Calculated properties

crystal & symmetry & system & method & remark & result & measured \\
\hline
SnSb2Te4 & R-3m & 2D sheet, 2L & LDA & - & cleavage energy 0.3 J/m² & - \\
BiSbTe3 & - & neutral Te-on-Bi antisite (Te_Bi) in a sheet, 20 atoms/cell & LDA & doubtful & net spin moment of the cell 0.012 μB; largest spin moment on one atom 0.002 μB & - \\
epsilon-InSe & P-6m2 & sheet, 2 layers & PBE+D3(BJ) & - & theoretical smallest direct gap 1.096 eV & InSe (P-6m2): optical gap = 1.9 eV (film, 2 layers, 300 K, photoluminescence) \\
TaWMo & - & (100) film, about 8 Å thick (on the ordered crystal's own axes) & r2SCAN & - & density of states within about 0.2 eV of the Fermi level 0.911 states/eV per atom & - \\
TiTlCsF6 & P3m1 & - & SCAN & doubtful: it includes the strain energy of another functional's geometry & energy of mixing from Tl2TiF6 and Cs2TiF6 in the P-3m1 structure 9.001 meV/atom & - \\
PtLiF6 & R-3 & neutral F self-interstitial (F_i), 32 atoms/cell & PBEsol & - & density of states within about 0.4 eV of the Fermi level 0.593 states/eV per atom & - \\
antifluorite Li2Se & Fm-3m & (110) surface, 4.3 Å film & HSE06@PBE & - & theoretical smallest direct gap 3.984 eV & - \\
(110)-oriented TaLaO4 surface & C2/m & 7.7 Å slab & HSEsol & - & electron affinity 1.6 eV & - \\
WSeTe & - & Nb substituting for W in a sheet, 14.3% Nb & PBEsol & doubtful & work function 4.8 eV & - \\
Al5CuMoW & P4/mmm & neutral Cu vacancy (V_Cu), 32 atoms per supercell, pure elements as reference & PBE & - & formation energy 1.3 eV & - \\
(001)-oriented CrB-type CaSi surface & - & 7.8 Å slab & PW91 & - & density of states within about 0.2 eV of the Fermi level 0.492 states/eV per atom & - \\
(100)-oriented ordered Sn0.5Si0.5O2 surface & P21 & 9.3 Å slab & PBEsol & - & theoretical band gap 2.5 eV & - \\
diamond-cubic Ge & - & - & Tersoff (force field) & - & bulk modulus 76 GPa & bulk modulus = 76 GPa (diamond) \\
ordered Sn0.5Ge0.5C & - & neutral C vacancy (V_C) (next to 2 Ge and 1 Sn) in a sheet, 32 atoms/cell & PBEsol & - & height between the outermost atoms 0.000 Å; mean outward shift of the defect site's first shell of neighbours -0.098 Å; largest shift of a host atom 0.380 Å & - \\
In2SeS & P3m1 & - & PBE+D3(BJ) & - & lattice constant a 3.956 Å; lattice constant c 16.28 Å & - \\
InSb3Se4Te2 & - & 2D sheet & SCAN & doubtful & ionization energy 5.5 eV & - \\